Task: estimate the DFT (PBEsol) result for TaTlRbSBr5 (Imm2).
Answer: mean atomic volume 30.2 A^3/atom

Q: What does PET-OMAD-S+D3(BJ) (machine-learned potential) give for CdLiAgSiSe2S2 (P1)?
A: The mean atomic volume is 21.4 A^3/atom.

Q: What does DFT (PBEsol) give for MoWC (Pca21)?
A: The mean atomic volume is 12.3 A^3/atom.

Task: estimate the DFT (PBEsol) result for Sr4Sb2O (I4mm).
Answer: mean atomic volume 29.9 A^3/atom

Q: What does SevenNet-l3i5 (machine-learned potential) give for RuCa4O6 (R-3c)?
A: The mean atomic volume is 13.1 A^3/atom.

Task: estimate the SevenNet-0+D3(BJ) (machine-learned potential) result for anticotunnite lithium sulphide.
Answer: mean atomic volume 13.3 A^3/atom
Experimentally, Li2S (Fm-3m) has a volume of 15.62 Å³/atom (diffraction).

Q: What does SevenNet-l3i5 (machine-learned potential) give for PdCu5TiY (Pmm2)?
A: The mean atomic volume is 15.1 A^3/atom.

Q: What does MACE-MPA-0 (machine-learned potential) give for CaSb (P63/mmc)?
A: The mean atomic volume is 33.1 A^3/atom.

Q: What does DFT (PBEsol) give for Pt2TiScCa (I-4m2)?
A: The mean atomic volume is 20.7 A^3/atom.

Task: estimate the HISS result for Tl3AlAu4Ti4 (P-43m).
Answer: mean atomic volume 20.3 A^3/atom

Q: What does DFT (PBEsol) give for Ga2PtRhCa (P4/nmm)?
A: The mean atomic volume is 18.3 A^3/atom.

Task: estimate the r2SCAN meta-GGA result for PdMn2Sc3Ge3 (Amm2) (remark: not the ground state; doubtful).
Answer: mean atomic volume 17.4 A^3/atom

Task: estimate the r2SCAN meta-GGA result for WNbSiC3 (Cm).
Answer: mean atomic volume 12.4 A^3/atom

Q: What does DFT (PBEsol) give for SnCu3 (Pm-3m)?
A: The mean atomic volume is 13.8 A^3/atom.
In the lab, SnCu3 (Cmcm) shows a volume of 14.29 Å³/atom (293 K, diffraction).

Q: What does MACE-MPA-0 (machine-learned potential) give for Au4LaBa (P6/mmm)?
A: The mean atomic volume is 27.3 A^3/atom.

Task: estimate the HSE06 hybrid DFT result for Ga4InAs4Sb (Imm2).
Answer: mean atomic volume 25.2 A^3/atom

Q: What does HSE12s give for AlWMo2Nb2 (Cm)?
A: The mean atomic volume is 16.2 A^3/atom.

Task: estimate the PET-MAD-S 1.6 (machine-learned potential) result for Ag3BiS2Se2 (P1).
Answer: mean atomic volume 26.7 A^3/atom

Q: What does HSE06 hybrid DFT give for trimagnesium dinitride (R-3c)?
A: The mean atomic volume is 11.9 A^3/atom.

Q: What does r2SCAN meta-GGA give for ZrMn6AlSn5 (P-6m2)?
A: The mean atomic volume is 18.4 A^3/atom.

Q: What does r2SCAN meta-GGA give for CuAlSTe (Cc)?
A: The mean atomic volume is 22.4 A^3/atom.

Task: estimate the PET-MAD-S 1.6 (machine-learned potential) result for TlHgKTe (F-43m).
Answer: mean atomic volume 34.1 A^3/atom

Q: What does r2SCAN meta-GGA give for NbScSi (P4/nmm)?
A: The mean atomic volume is 18.6 A^3/atom.

Task: estimate the DFT (PBEsol) result for HfBa2OS3 (Immm).
Answer: mean atomic volume 23.5 A^3/atom